First-principles data

DFT-PBEsol gives NbAl2 intermetallic [P6/mmm] a C13 of 81.50 GPa, a C33 of 290.4 GPa, a C44 of 90.36 GPa, a direction-averaged Drude plasma frequency of 4.753 eV, an in-plane Drude plasma frequency of 4.628 eV and a c-axis Drude plasma frequency of 4.996 eV.

DFT-PBE gives HfAl intermetallic [P4/mmm] a C13 of 81.12 GPa, a C33 of 158.0 GPa, a C44 of 95.98 GPa, a Poisson's ratio (Voigt–Reuss–Hill average) of 0.264, a v_L (polycrystal) of 4.644 km/s and a polycrystalline shear wave velocity of 2.631 km/s.

DFT-r2SCAN predicts that WC-type tungsten mononitride has a C13 of 281.6 GPa, a C33 of 728.5 GPa, a C44 of 126.2 GPa, a Poisson's ratio (Voigt–Reuss–Hill average) of 0.303, a v_L (polycrystal) of 6.314 km/s and a polycrystalline shear wave velocity of 3.355 km/s.

PBEsol+D3(BJ) predicts that the indium gallium selenide InGaSe2 [R3m] has a C13 of 18.22 GPa, a C33 of 51.58 GPa and a C44 of 16.35 GPa.

PBE+D3(BJ) gives InGa3Te2Se2 [P3m1] a C13 of 10.90 GPa, a C33 of 37.83 GPa and a C44 of 9.32 GPa.

r²SCAN+rVV10 gives MoSi2-type Zr2Pd [I4/mmm] a C13 of 109.3 GPa, a C33 of 160.2 GPa, a C44 of 66.24 GPa, a Poisson's ratio (Voigt–Reuss–Hill average) of 0.326, a v_L (polycrystal) of 5.031 km/s and a polycrystalline shear wave velocity of 2.558 km/s.

DFT-PBEsol predicts that the niobium titanium nitride NbTiN2 [P4/mmm] (on the lattice of HfTiN2) has a C13 of 111.8 GPa, a C33 of 548.8 GPa, a C44 of 123.2 GPa, a Poisson's ratio (Voigt–Reuss–Hill average) of 0.252, a v_L (polycrystal) of 8.280 km/s and a polycrystalline shear wave velocity of 4.770 km/s.

rVV10 gives Sc2Ge2Se5 [P-3m1] a C13 of 22.03 GPa, a C33 of 60.60 GPa and a C44 of 15.01 GPa.

DFT-PBE gives the zirconium platinum sulfide Zr3PtS8 [R-3m] a C13 of 17.40 GPa, a C33 of 65.30 GPa, a C44 of 16.32 GPa, a Poisson's ratio (Voigt–Reuss–Hill average) of 0.253, a v_L (polycrystal) of 3.923 km/s and a polycrystalline shear wave velocity of 2.256 km/s.

DFT (LDA) predicts that Sb2Te2S [R3m] has a C13 of 34.08 GPa, a C33 of 63.08 GPa, a C44 of 43.13 GPa and a Poisson's ratio (Voigt–Reuss–Hill average) of 0.252.

DFT-PBEsol predicts that gamma-molybdenum monocarbide has a C13 of 178.1 GPa, a C33 of 899.5 GPa, a C44 of 274.4 GPa, a direction-averaged Drude plasma frequency of 4.286 eV, an in-plane Drude plasma frequency of 4.441 eV and a c-axis Drude plasma frequency of 3.959 eV.

DFT-r2SCAN predicts that Ru3Rh [P-6m2] has a C13 of 178.7 GPa, a C33 of 628.6 GPa, a C44 of 149.0 GPa, a Poisson's ratio (Voigt–Reuss–Hill average) of 0.267, a v_L (polycrystal) of 6.700 km/s and a polycrystalline shear wave velocity of 3.777 km/s.

DFT (LDA) predicts that Mg2Cl3Br [P3m1] has a C13 of 11.21 GPa, a C33 of 31.39 GPa and a C44 of 7.84 GPa.

DFT-r2SCAN gives the lead tin germanide Pb2SnGe [P-4m2] a C13 of 29.96 GPa, a C33 of 53.90 GPa, a C44 of 23.61 GPa, a Poisson's ratio (Voigt–Reuss–Hill average) of 0.297, a v_L (polycrystal) of 2.941 km/s and a polycrystalline shear wave velocity of 1.579 km/s.

DFT-PBEsol predicts that Zn2SeTe [P3m1] has a C13 of 32.65 GPa, a C33 of 111.9 GPa, a C44 of 20.96 GPa, a Poisson's ratio (Voigt–Reuss–Hill average) of 0.305, a v_L (polycrystal) of 4.027 km/s and a polycrystalline shear wave velocity of 2.132 km/s.

DFT-r2SCAN predicts that the aluminum molybdenum oxide Al2MoO6 [P42/mnm] has a C13 of 141.5 GPa, a C33 of 516.1 GPa, a C44 of 143.9 GPa, a Poisson's ratio (Voigt–Reuss–Hill average) of 0.256, a v_L (polycrystal) of 9.366 km/s and a polycrystalline shear wave velocity of 5.360 km/s.

DFT-PBEsol predicts that potarite (PdHg) has a C13 of 137.2 GPa, a C33 of 169.1 GPa, a C44 of 62.67 GPa, a Poisson's ratio (Voigt–Reuss–Hill average) of 0.381, a v_L (polycrystal) of 3.636 km/s and a polycrystalline shear wave velocity of 1.595 km/s.

DFT-PBE gives the hafnium zirconium nitride HfZrN2 [P4/mmm] a C13 of 103.4 GPa, a C33 of 568.8 GPa, a C44 of 118.5 GPa, a Poisson's ratio (Voigt–Reuss–Hill average) of 0.249, a v_L (polycrystal) of 6.719 km/s and a polycrystalline shear wave velocity of 3.884 km/s.

DFT-PBEsol predicts that CsSr2AsCl2 [P-6m2] has a C13 of 12.27 GPa, a C33 of 51.61 GPa and a C44 of 11.64 GPa.

DFT-PBEsol gives MgPbSSe [R3m] a C13 of 44.71 GPa, a C33 of 102.0 GPa and a C44 of 43.69 GPa.

optB88-vdW predicts that ZrSSe [P3m1] has a C13 of 10.97 GPa, a C33 of 40.12 GPa, a C44 of 10.41 GPa and a Poisson's ratio (Voigt–Reuss–Hill average) of 0.236.

DFT-PBE predicts that Cd3Zn3TeS2Se3 [P31m] has a C13 of 32.16 GPa, a C33 of 95.37 GPa, a C44 of 16.88 GPa, a Poisson's ratio (Voigt–Reuss–Hill average) of 0.327, a v_L (polycrystal) of 3.864 km/s and a polycrystalline shear wave velocity of 1.959 km/s.

DFT-PBE predicts that the tin silicide SnSi5 [I-4m2] has a C13 of 49.37 GPa, a C33 of 128.6 GPa and a C44 of 60.41 GPa.

DFT-PBE gives rutile hafnium dioxide a C13 of 144.3 GPa, a C33 of 466.4 GPa, a C44 of 104.2 GPa, a polycrystalline shear wave velocity of 3.373 km/s and a Debye temperature from elastic constants of 480.2 K. When HfO2 (P21/c) is measured, the Debye temperature is 484 K (polycrystal, from elastic constants, from sonic-resonance elastic moduli).